Computed values

Formula, Symmetry, Case, Theory, Volume [Å³ per atom], measured
rock-salt TiC, Fm-3m, -2% uniaxial strain along [001], MACE-MPA-0 (machine-learned potential), 10, unstrained TiC (Fm-3m): volume = 10.13 Å³/atom (diffraction)
WTa7, Im-3m, +3% equibiaxial strain in (001), PBE, 18, -